Simulation summary

Within HSE06@PBE, the (110) surface of rubidium auride (RbAu) (space group Pm3̄m, No. 221) (11.9 Å film) is found to have a theoretical E_gap of 1.19 eV.

A Mg dopant on an Au site in sodium tetrafluoroaurate (NaAuF₄) (space group I4/mcm, No. 140) (1 in 4) was studied in PBE (remark: doubtful: the moment doesn't fit the electron count, so bands are partly filled on this k-mesh), where its net spin magnetic moment per cell equals 0.694 Bohr magnetons and its largest atomic spin magnetic moment equals 0.161 Bohr magnetons.

The (010) surface of ordered Hf₀.₅Zr₀.₅O₂ (space group Pc, No. 7) (15.1 Å film) was studied in PBEsol, where its VBM depth below vacuum equals 7.09 eV.

Within LDA, a N dopant on a S site in BeCdSSe (space group R3m, No. 160) (1 in 7) is found to have a unit-cell edge length a of 3.773 Å, a unit cell dimension c of 18.83 Å, an average nearest-neighbor distance at the doped site of 1.578 Å and a per-atom volume change ΔV/V0 of -3.415 %.

When GeO2 (P3221) is measured, the band gap is 6.6 eV (hexagonal, quartz type). Within PBE, hexagonal germanium oxide is found to have a theoretical maximum gap around the Fermi energy of 3.258 eV and a theoretical gap between the highest occupied and lowest unoccupied levels of 3.258 eV.

Experimentally, undoped NiO (R-3m) has a band gap of 4.0 eV (powder, O K-edge x-ray emission and absorption). Cu substituting for Ni in NiO (space group R-3m) (1 in 14) was studied in PBE, where its theoretical maximum gap around the Fermi energy equals 0.397 eV.

Within vdW-DF, a Be dopant on a Ga site (next to 3 As and 1 P) in As₂Ga₃P (space group P3m1, No. 156) (1 in 12) (remark: doubtful: it includes the strain energy of another functional's geometry) is found to have a substitution energy E_sub of 0.61 eV.

Within PBE, a neutral Ta antisite on the Ag site in AgTa₂ (space group Cmmm, No. 65) (36-atom cell, Ag-rich) is found to have a formation enthalpy of -1.09 eV.

In the lab, Zr (Im-3m) shows a volume of 23.72 Å³/atom (diffraction). Within MEAM (force field), fcc zirconium is found to have an average volume per atom of 23.3 Å^3/atom.

Within PBE+D3(BJ), the (112̄0) surface of ordered Mg₀.₅Zn₀.₅O (space group R3̄m, No. 166) (4.6 Å film) (remark: doubtful: it includes the strain energy of another functional's geometry) is found to have a surface energy per unit area of 2.25 J/m².

Within EAM (force field), FeNi₂Pt (space group Cmmm, No. 65) is found to have an incompressibility of 195 GPa.

An Al dopant on a Ge site (site 2 of 2) in ordered Ge₀.₇₅Si₀.₂₅O₂ (space group C2, No. 5) (1 in 6) was studied in PBEsol, where its theoretical maximum gap around the Fermi energy equals 3.892 eV and its theoretical gap between the highest occupied and lowest unoccupied levels equals 0.071 eV.

A neutral Zr-site vacancy in ordered Zr₀.₂Ti₀.₈N (space group R3̄m, No. 166) (40-atom cell, from the pure elements) was studied in r2SCAN (remark: doubtful: it includes the strain energy of another functional's geometry), where its formation enthalpy equals 1.96 eV.

Within LDA, N substituting for O in ZrO2 (space group P42/nmc) (6.25% N) is found to have a net spin magnetic moment per cell of 1 Bohr magnetons and a largest atomic spin magnetic moment of 0.663 Bohr magnetons.

A neutral Se-site vacancy (next to 3 Sn) in ordered Sn₀.₅Ge₀.₅Se₂ (space group P3̄m1, No. 164) (24-atom cell) was studied in PBE+D3(BJ), where its density of states within about 0.4 eV of the Fermi energy equals 0.273 states/eV per atom.

Within PBEsol, the (110) surface of Ge₂HfSi₂Ti (space group F222, No. 22) (6.5 Å film) is found to have a density of states within about 0.2 eV of the Fermi energy of 0.450 states/eV per atom.

The (110) surface of cubic boron phosphide (9.6 Å film) was studied in HSE06, where its electron affinity (EA) equals 4.85 eV.

A neutral Ta-site vacancy (next to 4 Ge, 2 Si and 6 Ta) in ordered TaSi₀.₅Ge₀.₅ (space group Pmm2, No. 25) (32-atom cell, from the pure elements) was studied in BLYP (remark: doubtful: it includes the strain energy of another functional's geometry), where its formation enthalpy equals 0.90 eV.

Within r2SCAN, a nanosheet of As₂Bi₂Sb₂Se₂Te₇ (remark: doubtful) is found to have a VBM depth below vacuum of 5.18 eV.

A nanosheet of Bi₂GeTe₄ (space group R3̄m, No. 166) (2 layers) was studied in PW91, where its VBM depth below vacuum equals 4.90 eV.

Within r2SCAN+rVV10, Hf₂S₈TiZr (space group P2/m, No. 10) (remark: doubtful: it includes the strain energy of another functional's geometry) is found to have a ΔHf of -1.79 eV atom⁻¹.

Experimentally, Rh5Ti3 (Pbam) has a = 5.36, b = 10.42, c = 4.08 Å (diffraction, on the paper's own axes). Rh₅Ti₃ (space group Pbam, No. 55) was studied in PBE, where its unit-cell edge length a equals 5.408 Å, its b-axis length equals 10.50 Å and its unit cell dimension c equals 4.121 Å.

Within optB88-vdW+U, Zn substituting for Li (site 1 of 3) in Li4MoCrO8 (space group Amm2) (1 in 8) is found to have a net spin magnetic moment per cell of 0.999 Bohr magnetons and a largest atomic spin magnetic moment of 1.036 Bohr magnetons.

CdCl2-type manganese dichloride was studied in HSEsol (remark: not the ground state), where its theoretical E_gap equals 4.38 eV.